Crystal	Space group	System	Method	Remark	Result	observed
rhombohedral ordered MgTe0.5Se0.5	R3m	-	r2SCAN+rVV10	-	energy above the convex hull 38 meV/atom; cohesive energy 3.42 eV/atom; density 3.58 g/cm^3; formation enthalpy with spin-orbit coupling -1.207 eV/atom	-
MgB4O7	Cmcm	-	r²SCAN	-	rms vibrational amplitude of magnesium along a single axis at T = 298 K 0.066 Å; rms vibrational amplitude of boron along a single axis at T = 298 K 0.057 Å; rms vibrational amplitude of oxygen along a single axis at T = 298 K 0.059 Å	-
CuCoGeS4	Imma	at 300 K	r²SCAN	-	lattice thermal conductivity along the a axis within a single 100 nm grain 5.7 W/mK; lattice thermal conductivity along the b axis within a single 100 nm grain 5.3 W/mK; lattice thermal conductivity along the c axis within a single 100 nm grain 5.2 W/mK	-
monoclinic ordered In0.5Ga0.5AlO3	C2/c	mobile holes (h⁺)	HSE06 + spin-orbit coupling	-	Seebeck coefficient α for a doping density of 1e+18/cm³ at 900 K 768 μV K⁻¹; Seebeck coefficient α for a doping density of 1e+19/cm³ at 900 K 570 μV K⁻¹; Seebeck coefficient α for a doping density of 1e+20/cm³ at 900 K 372 μV K⁻¹; Seebeck coefficient α for a doping density of 1e+21/cm³ at 900 K 178 μV K⁻¹	-
rhombohedral tantalum diselenide	R-3m	-	r2SCAN+rVV10	-	square root of the c-axis mean-square displacement (MSD) of Ta at 298 K 0.090 Å; √⟨u_⊥c²⟩ of Ta at 298 K 0.078 Å; square root of the c-axis mean-square displacement (MSD) of Se at 298 K 0.085 Å; √⟨u_⊥c²⟩ of Se at 298 K 0.077 Å	-
monoclinic Cu2ZnSiTeS3	Cm	-	r2SCAN + spin-orbit coupling	The undoped crystal's own electrons and holes change the coefficient by 10 μV/K or more up to 10¹⁸ per cm³ at 900 K, and the second set's often at heavier doping and lower temperature too. Those values hang on the gap, and on giving electrons and holes the same relaxation time. r2SCAN usually makes a gap too narrow. HSE06 gives these bands a gap of 1.84 eV	carrier concentration n = p in the undoped material at 600 K 7.7e+14 cm^-3; carrier concentration n = p in the undoped material at 900 K 7.4e+16 cm^-3	-
orthorhombic TiRhAs	Pnma	-	r²SCAN	-	cell volume per atom 14.9 Å³/atom	volume 14.88 Å³/atom (diffraction)
tetragonal BaSeS2	P-421m	-	r2SCAN + spin-orbit coupling	-	S (undoped, τ ∝ 1/DOS, 900 K) -772 μV K⁻¹	-
Rb2Te2	Pbam	-	r2SCAN+rVV10	-	rms vibrational amplitude of rubidium along a single axis at T = 298 K 0.158 Å; rms vibrational amplitude of tellurium along a single axis at T = 298 K 0.147 Å	-
triclinic Ca2CoRhO6	P-1	-	r2SCAN+U	has imaginary modes; may be too low, without LO-TO splitting	upper limit of the phonon spectrum 704 1/cm	-
triclinic Dy2Cu(SO4)2(TeO3)2	P-1	at 600 K	r²SCAN	-	median heat-carrier MFP 8.8 nm; median group speed of heat-conducting phonon modes 2.4 km s⁻¹; median τph (heat carriers) 3.4 ps	-
tetragonal MnCoGa2	P4/mmm	-	PBEsol	-	ρ(300 K) 9.2 μΩ·cm	-